DFT results

PBEsol+D3 gives AsBInSb [Pmm2] a density of states within about 0.2 eV of the Fermi level of 0.477 states/eV per atom and a mean Fermi velocity of 6.344 10⁵ m/s.
WC predicts that Pb6C5Ge [P3m1] has a density of states within about 0.4 eV of the Fermi level of 0.223 states/eV per atom.
MACE-MPA-0 (machine-learned potential) gives PdTaZnZr [P4mm] an energy of formation of -0.19 eV/atom.
DFT-PBEsol predicts that Br₁₀ClIRb₁₂ [C2/m] (at a pressure of 4.5 GPa) has a volume of 28.7 Å³/atom.
DFT (r2SCAN) predicts that AsGaInN [P3m1] (remark: doubtful) has a mean Fermi velocity of 3.447 10⁵ m/s.
optB88-vdW gives zinc-blende GeSi [F4̄3m] a calculated smallest direct gap of 1.607 eV.
vdW-DF-C09 predicts that Au₂CuMn₃Sn₂ [Amm2] (uniaxial strain ∥ [100]: +2%) has a volume of 16.2 Å³/atom.
DFT-PBE predicts that As₄Ba₂Co₂OTi₂ [I4/mmm] (+2.4% (001) biaxial strain) has a density of states within about 0.4 eV of the Fermi level of 0.691 states/eV per atom, a spin polarisation near the Fermi level of 3.76 %, a largest spin moment on one atom of 0.659 μB, an energy relative to the unstrained cell of 10.96 meV/atom and a mean in-plane stress, positive in tension of 3.677 GPa.
DFT-PBE predicts that HfZrCoP [P21/m] (-2.25% uniaxial strain along [100]) has a lattice constant a of 5.112 Å, a lattice constant b of 3.650 Å, a lattice constant c of 7.397 Å, a density of 9.172 g/cm³, a mean distance to the nearest neighbour of 2.486 Å and a shortest distance from Zr to its first shell of neighbours of 2.667 Å.
DFT-PBE gives C₅Si₄Zr [R3m] a volume of 11.6 Å³/atom.
DFT-PBEsol gives CuSe₂Zn [R3m] a volume of 21.0 Å³/atom.
MACE-MPA-0 (machine-learned potential) gives LiIn [Fd-3m] an energy of formation of -0.27 eV/atom.
DFT-PBEsol gives CK₆Se [P6̄m2] (remark: doubtful) a density of states within about 0.2 eV of the Fermi level of 0.441 states/eV per atom.
PBE+D3(BJ) gives AlHO₂ [Pmmn] a volume of 8.0 Å³/atom. Experiment gives AlHO2 (Pnma) a volume of 7.38 Å³/atom (diffraction).
DFT-PBE predicts that Cd₂SeTe [Cm] (uniaxial strain ∥ [010]: +1.5%) has a mean electron mass of 0.05 m_e.
MACE-MPA-0 (machine-learned potential) predicts that Cd₃Ga₂O₈Sn [Cm] (+2% biaxial strain parallel to (100), zero out-of-plane strain) has an energy relative to the unstrained cell of 8.621 meV/atom and a mean in-plane stress, positive in tension of 4.911 GPa.
PBE+U gives Gd5Au9Zn3Si4 [P-6] an energy of formation of -0.61 eV/atom.
PET-OMat-S (machine-learned potential) gives AlGaP₂ [P4̄m2] (-1.6% (100) biaxial strain) an energy relative to the unstrained cell of 5.745 meV/atom and a mean in-plane stress, positive in tension of -2.780 GPa.
PBE+D3(BJ) predicts that ZrSn3S2Se6 [P3m1] has a density of 5.543 g/cm³, a mean distance to the nearest neighbour of 2.673 Å, a lattice constant a of 3.778 Å, a lattice constant c of 23.88 Å and a mean distance from the Zr site to its 6 nearest neighbours of 2.641 Å.
DFT-PBEsol predicts that GeOs [P2₁3] (-0.8% (111) biaxial strain) has a lowest optical phonon at the zone centre (negative if imaginary) of 95.42 cm⁻¹.
DFT (LDA) gives ClPbSbSn [Amm2] (remark: without LO-TO splitting) a top optical phonon of 145 cm-1.
PET-MAD-S 1.6 (machine-learned potential) predicts that eta2-AlCu (+2.4% [001] uniaxial strain, lateral dimensions fixed) has an energy relative to the unstrained cell of 4.418 meV/atom and a uniaxial stress, positive in tension of 4.195 GPa.
r2SCAN+rVV10 gives Au₃PtTh₂ [P6̄m2] a density of states within about 0.2 eV of the Fermi level of 0.692 states/eV per atom.
optB86b-vdW predicts that CoPd3B2 [Fmm2] (on the lattice of CoNi3B2) has a net moment of 0.00 μB/atom.
CHGNet 0.3.0 (machine-learned potential) gives cubic BiLi₃ [Fm3̄m] (+2.4% biaxial strain parallel to (001), zero out-of-plane strain) a lowest optical phonon at the zone centre (negative if imaginary) of 87.92 cm⁻¹.
DFT-PBEsol predicts that Mo₅Nb₂ [Fmmm] has a density of states within about 0.2 eV of the Fermi level of 0.533 states/eV per atom.
r2SCAN+D3(BJ) gives SeTe₂Zn₃ [P3m1] a hole mass (harmonic mean over directions) of 0.273 m_e.
DFT-PBE predicts that MgO₃Zn₂ [Cm] has a volume of 12.3 Å³/atom.
DFT (LDA) predicts that MoPt₅ [Cm] has a density of states within about 0.2 eV of the Fermi level of 0.974 states/eV per atom.
DFT (LDA) predicts that Ge₃N₈Si₃ [C2] has a lattice constant a of 9.316 Å, a lattice constant b of 6.602 Å, a lattice constant c of 6.542 Å, a density of 4.791 g/cm³, a mean distance to the nearest neighbour of 1.754 Å and a β of the conventional cell of 134.5 °.
AM05 gives C₄Mo₃Si₂Ti₃ [P3̄m1] a density of states within about 0.4 eV of the Fermi level of 0.525 states/eV per atom.
DFT-PBEsol gives CdSe₂Zn [P3m1] (in the CdZnS₂ lattice) a mean distance to the nearest neighbour of 2.385 Å and a mean distance from the Se site to its 4 nearest neighbours of 2.430 Å.